Computed values

Q: What does r2SCAN give for PbGe (space group P6<sub>3</sub>mc, hexagonal)?
A: The volume is 31.8 Å3/atom.

Task: estimate the SevenNet-0 (machine-learned potential) result for Be<sub>3</sub>AlPBi<sub>2</sub> (space group P-6m2, hexagonal).
Answer: volume 19.9 Å3/atom

Task: estimate the PBE result for InGaAlN<sub>3</sub> (space group Imm2, orthorhombic).
Answer: volume 10.5 Å3/atom

Task: estimate the PBE+D4+SOC result for cubic perovskite lanthanum aluminate.
Answer: volume 10.8 Å3/atom
When it is measured, the volume is 11.11 Å³/atom (diffraction).

Q: What does PBE give for CsAg<sub>3</sub>O<sub>2</sub> (space group P-3m1, trigonal) (+0.8% (0001) biaxial strain)?
A: The volume is 27.9 Å3/atom.

Q: What does PBE+D3(BJ) give for Ga<sub>3</sub>SeS<sub>2</sub> (space group C2/m, monoclinic) (-0.8% (010) biaxial strain)?
A: The volume is 22.3 Å3/atom.

Q: What does PBE give for ZnAl2 (space group I4/mmm) (at 4 GPa)?
A: The volume is 15.4 Å3/atom.

Task: estimate the r2SCAN result for wurtzite magnesium oxide.
Answer: volume 11.7 Å3/atom
In the lab, MgO (Fm-3m) shows a volume of 9.34 Å³/atom (diffraction).

Task: estimate the SevenNet-0 (machine-learned potential) result for MgInAlO4 (space group R3m).
Answer: volume 11.5 Å3/atom

Task: estimate the GFN1-xTB (tight binding) result for 2H-WS2 (space group P63/mmc) (-1.5% biaxial strain in the (0001) plane).
Answer: volume 16.7 Å3/atom
In the lab, unstrained WS2 (P63/mmc) shows a volume of 17.68 Å³/atom (diffraction).

Task: estimate the PBE+U result for Ni<sub>2</sub>CrGa<sub>3</sub>O<sub>8</sub> (space group P1, triclinic).
Answer: volume 10.8 Å3/atom

Q: What does MACE-MPA-0 (machine-learned potential) give for HfTiO<sub>4</sub> (hafnium titanate) (space group P-4m2, tetragonal) (12 GPa)?
A: The volume is 10.0 Å3/atom.

Task: estimate the MACE-MPA-0 (machine-learned potential) result for LuTiSeO<sub>6</sub> (space group P312, trigonal).
Answer: volume 12.0 Å3/atom

Task: estimate the PBEsol result for LiPb<sub>2</sub>ReO<sub>6</sub> (space group Fm-3m, cubic).
Answer: volume 12.2 Å3/atom

Q: What does PBE give for Ca<sub>3</sub>Mg<sub>2</sub>Ni<sub>13</sub> (space group R-3m, rhombohedral)?
A: The volume is 14.0 Å3/atom.

Task: estimate the RPBE result for 3C-aluminum nitride (under uniaxial strain of +1% in the [001] direction).
Answer: volume 10.8 Å3/atom
When unstrained AlN (P63mc) is measured, the volume is 10.43 Å³/atom (diffraction).

Q: What does LDA give for marcasite iron ditelluride (space group Pnnm, orthorhombic)?
A: The volume is 20.5 Å3/atom.
When it is measured, the volume is 21.44 Å³/atom (diffraction).

Q: What does PBEsol+U give for K<sub>2</sub>ZnZrO<sub>4</sub> (space group F-43m, cubic)?
A: The volume is 20.7 Å3/atom.

Q: What does PBEsol give for BC8 germanium (1 GPa)?
A: The volume is 20.7 Å3/atom.
When Ge (Fd-3m) at ambient pressure is measured, the volume is 22.63 Å³/atom (298 K, diffraction).

Q: What does LDA give for Sn2SSe2Te (space group P3m1)?
A: The volume is 24.8 Å3/atom.

Task: estimate the r2SCAN result for TiTaAlC (space group P-3m1, trigonal) (P-3m1 chemical order, 0% hetero-pairs).
Answer: volume 14.1 Å3/atom

Q: What does MACE-MPA-0 (machine-learned potential) give for Pt3NiGeSi3 (space group Pm) (-1% uniaxial strain along [100])?
A: The volume is 14.8 Å3/atom.

Q: What does PET-OMAD-S (machine-learned potential) give for Mo<sub>2</sub>PtAg (space group Pmm2, orthorhombic) (under uniaxial strain of +2% in the [001] direction)?
A: The volume is 15.4 Å3/atom.

Task: estimate the LDA result for cubic strontium titanate (space group Pm-3m, cubic) (under uniaxial strain of -2% in the [001] direction).
Answer: volume 11.4 Å3/atom
Measurements on unstrained SrTiO3 (Pm-3m) find a volume of 11.91 Å³/atom (diffraction).

Task: estimate the PBE result for BaPbSr<sub>2</sub>Hf<sub>4</sub>O<sub>12</sub> (space group I4/mmm, tetragonal) (5 GPa).
Answer: volume 14.1 Å3/atom

Q: What does rev-vdW-DF2 give for Bi<sub>4</sub>SeTe<sub>5</sub> (space group R-3m, rhombohedral)?
A: The volume is 33.8 Å3/atom.

Q: What does PBE give for Cr<sub>3</sub>SiO<sub>8</sub> (space group Pmmm, orthorhombic) (under uniaxial strain of +0.8% in the [001] direction)?
A: The volume is 9.3 Å3/atom.

Q: What does r²SCAN+D3(BJ) give for Ca<sub>3</sub>Ag<sub>3</sub>P<sub>2</sub>Bi (space group P-6, hexagonal)?
A: The volume is 21.6 Å3/atom.

Task: estimate the r²SCAN+D3(BJ) result for ZrGeTe<sub>4</sub> (space group Cmc2<sub>1</sub>, orthorhombic) (under uniaxial strain of -2.4% in the [001] direction).
Answer: volume 29.5 Å3/atom
Experiment gives unstrained ZrGeTe4 (Cmc21) a volume of 29.04 Å³/atom (150 K, diffraction).

Q: What does PET-OMat-S+D3(BJ) (machine-learned potential) give for GaScCl<sub>6</sub> (space group R3, rhombohedral)?
A: The volume is 24.5 Å3/atom.

Q: What does r2SCAN give for HfZr<sub>3</sub>S<sub>8</sub> (space group Cmmm, orthorhombic)?
A: The volume is 20.2 Å3/atom.

Q: What does r2SCAN give for LiBiHf2O6 (space group P4/mmm)?
A: The volume is 13.5 Å3/atom.